Simulation summary

We ran DFT (PBEsol) on the (11-20) surface of Ta3W2Mo (space group P3m1) (6.8 Å film) and found that its workfunction is 4.83 eV.
Experiment gives FeSO4F (C2/c) a = 7.365, b = 7.09, c = 7.368 Å (2 K, neutron powder diffraction, on the paper's own axes). When FeSO4F (space group C2/c) is calculated with r2SCAN meta-GGA (remark: not the ground state), the cell length a is 7.350 angstrom, the length of lattice vector b is 7.081 angstrom and the cell parameter along the c axis is 7.343 angstrom.
We ran r2SCAN meta-GGA on the (11-20) surface of IrAg2CuAl4 (space group P3m1) (4.2 Å film) and found that its average DOS within approximately ±0.2 eV of the Fermi level is 0.491 states/eV per atom.
When the (100) surface of NiRhMg<sub>4</sub> (space group I422) (12.4 Å film) is calculated with DFT-LDA (remark: doubtful), the average DOS within approximately ±0.2 eV of the Fermi level is 0.430 states/eV per atom.
We ran r2SCAN meta-GGA on Al<sub>2</sub>GaHf (space group Fmmm) and found that its cell length a is 5.486 angstrom, its length of lattice vector b is 5.491 angstrom, its cell parameter along the c axis is 9.010 angstrom, its theoretical density is 7.396 g/cm³, its average nearest-neighbor distance ⟨d<sub>NN</sub>⟩ is 2.743 angstrom and its mean bond length at the Al site for 12-fold coordination is 2.897 angstrom.
When the (110) surface of Nb<sub>5</sub>Te<sub>4</sub> (space group I4/m) (14.5 Å film) is calculated with PET-MAD-S 1.6 (machine-learned potential), the surface formation energy is 0.41 J/m^2.
We ran DFT-LDA on the (001) surface of CoTi (space group Cmcm) (6.0 Å film) and found that its average DOS within approximately ±0.2 eV of the Fermi level is 0.996 states/eV per atom.
When the (100) surface of orthorhombic Pt<sub>3</sub>Si (13.8 Å film) is calculated with HSE06 hybrid DFT, the calculated band gap is 0.00 eV.
We ran HSEsol+SOC on a W<sub>V</sub> center in VNbP (space group P31m) (1 in 9) and found that its average DOS within approximately ±0.4 eV of the Fermi level is 0.334 states/eV per atom.
Experimentally, V2ZrO7 (Pa-3) has an optical gap of 2.05 eV (ceramic, 298 K, UV-vis absorption). When V<sub>2</sub>ZrO<sub>7</sub> (space group Pa-3) is calculated with Hartree-Fock, the calculated widest DOS gap near the Fermi level E<sub>F</sub> is 13.06 eV and the calculated energy of the lowest unoccupied state relative to the highest occupied state is 13.06 eV.
We ran r2SCAN meta-GGA on PdCa<sub>6</sub>Sb<sub>2</sub> (space group P-62m) and found that its average DOS within approximately ±0.4 eV of the Fermi level is 0.536 states/eV per atom.
When the (010) surface of AgAu<sub>4</sub>Pt (space group Cmc2<sub>1</sub>) (14.8 Å film) is calculated with r2SCAN+SOC, the workfunction is 5.06 eV.
We ran HISS on an I<sub>S</sub> center (site 3 of 3) in CaPS<sub>3</sub> (space group P2<sub>1</sub>/c) (1 in 24) and found that its calculated widest DOS gap near the Fermi level E<sub>F</sub> is 1.634 eV, its calculated energy of the lowest unoccupied state relative to the highest occupied state is 1.611 eV, its net magnetic moment of the simulation cell (spin only) is 1 μB and its maximum site-projected spin moment is 0.243 μB.
When Al<sub>3</sub>Dy (space group Pm-3m) is calculated with DFT (PBEsol), the magnetic moment is 1.17 μ_B/atom.
We ran DFT (PBEsol) on the (010) surface of Pt2GeSi (space group Pmc21) (12.0 Å film) and found that its surface formation energy is 1.99 J/m^2.
We ran MACE-MPA-0 (machine-learned potential) on IrHf<sub>2</sub> (space group I4/mmm) and found that its V/N is 18.9 Å3/atom.
We ran PBEsol+D3(BJ) on the (010) surface of Ca<sub>2</sub>PF (space group Pmmn) (10.6 Å film) and found that its conduction band minimum below the vacuum level is 2.19 eV.
When the (110) surface of MgPtCuIn (space group F-43m) (6.7 Å film) is calculated with DFT-LDA, the workfunction is 4.32 eV.
When a Se<sub>S</sub> center (next to 2 Be) in Be<sub>2</sub>MgS<sub>3</sub> (space group Cc) (1 in 18) is calculated with r2SCAN meta-GGA, the cell length a is 6.289 angstrom, the length of lattice vector b is 11.01 angstrom, the cell parameter along the c axis is 6.216 angstrom, the average distance from the dopant site to its 2 nearest neighbors is 2.205 angstrom and the volumetric strain based on volume per atom is 0.888 %.
We ran r2SCAN meta-GGA on the (100) surface of InAg<sub>2</sub>Mg<sub>2</sub> (space group P4/mbm) (7.5 Å film) (remark: doubtful) and found that its average DOS within approximately ±0.2 eV of the Fermi level is 0.370 states/eV per atom.
When ordered SrNiGe<sub>0.5</sub>Si<sub>0.5</sub> (space group P4mm) is calculated with optPBE-vdW, the average DOS within approximately ±0.4 eV of the Fermi level is 0.751 states/eV per atom.
We ran r2SCAN+D4 on a V<sub>In</sub><sup>0</sup> center (site 3 of 4) in GaIn<sub>4</sub>BAs<sub>6</sub> (space group P1) (36-atom cell, from the pure elements) (remark: doubtful: it includes the strain energy of another functional's geometry) and found that its ΔE<sub>f</sub> is 3.17 eV.
When In<sub>12</sub>C<sub>2</sub>PN<sub>3</sub> (space group P1) is calculated with HSE06 hybrid DFT (remark: doubtful: it includes the strain energy of another functional's geometry), the E<sub>mix</sub> (ref. In<sub>6</sub>CN<sub>2</sub> and In<sub>6</sub>CP<sub>2</sub>, both C2/m) is 23.65 meV per atom.
When a sheet of AgP2VS6 (space group P2/c) (1 layer) is calculated with r2SCAN+D3(BJ) (remark: not the ground state), the maximum site-projected spin moment is 1.898 μB.